Task: estimate the HSE06@PBE result for SrSi6N8 (Imm2).
Answer: theoretical min. direct gap 4.882 eV

Task: estimate the HSE06@PBE result for monoclinic Cd8Se2Te3S3 (Pm).
Answer: theoretical min. direct gap 1.095 eV

Q: What does PET-MAD-S 1.6 (machine-learned potential) give for hexagonal PbSnBi2 intermetallic (P-6m2)?
A: The volume is 40 Å^3/atom.

Q: What does MACE-MPA-0 (machine-learned potential) give for hexagonal KCa4AsO3 (P-6m2) (biaxially strained by -3% in the (10-10) plane)?
A: The volume is 23 Å^3/atom.

Q: What does MACE-MPA-0+D3(BJ) (machine-learned potential) give for cubic ordered Al0.75In0.25As (P-43m) (-0.5% uniaxial deformation along [110])?
A: The E_strained − E_unstrained is 0.157 meV per atom and the uniaxial tensile stress (negative in compression) is -0.421 GPa.

Q: What does LAK give for monoclinic GeSi2O6 (C2) (biaxially strained by -1.2% in the (001) plane)?
A: The theoretical min. direct gap is 5.714 eV.

Q: What does MACE-MPA-0 (machine-learned potential) give for Zr2HfGeSi2N8 (Cm)?
A: The lowest optical-branch frequency at the BZ center (negative for an imaginary mode) is 62.24 cm-1.

Q: What does optB88-vdW give for rhombohedral lithium bismuth fluoride LiBiF6 (R-3)?
A: The volume is 13 Å^3/atom.
In experiments on it, the volume is 13.55 Å³/atom (diffraction).

Q: What does PET-MAD-S 1.6 (machine-learned potential) give for α-BiB3O6 (C2) (+1.5% biaxial strain in the (100) plane) (remark: doubtful: it relaxed to a cell whose proportions differ from the given one's by over 8%)?
A: The volume is 12 Å^3/atom.
In the lab, unstrained BiB3O6 (C2) shows a volume of 11.13 Å³/atom (diffraction).

Task: estimate the r²SCAN result for monoclinic TaW3Ag intermetallic (Cm) (+2% uniaxial deformation along [001]) (remark: doubtful: the average over energy may be far from the value at the Fermi level itself, and can even change the other way).
Answer: D(E) averaged from about 0.2 eV below to about 0.2 eV above EF 0.621 states/eV per atom

Task: estimate the r²SCAN result for tetragonal ordered Sc0.5Al0.5N (P4/mmm).
Answer: theoretical band-gap energy 1.1 eV

Task: estimate the PBE result for orthorhombic NiAg intermetallic (Cmmm).
Answer: theoretical band-gap energy 0.0 eV

Q: What does PBE give for CsPbI3 (Pm-3m) (at 2 GPa)?
A: The electron effective mass is 0.14 m0.

Task: estimate the LDA result for trigonal hafnium telluride HfTe2 (P-3m1).
Answer: C13 18.11 GPa, C33 63.27 GPa and C44 24.11 GPa

Q: What does PBE+D3(BJ) give for monoclinic VBrCl (Cm)?
A: The unit-cell edge length a is 6.047 angstrom, the lattice parameter b is 3.676 angstrom, the c-axis lattice parameter is 6.009 angstrom, the density is 4.138 g/cm^3, the ⟨dNN⟩ is 2.510 angstrom and the lattice angle β of the conventional cell is 91.80 °.

Task: estimate the rev-vdW-DF2 result for hexagonal B2NP (P-6m2).
Answer: C44 8.92 GPa and ν (Hill average) 0.293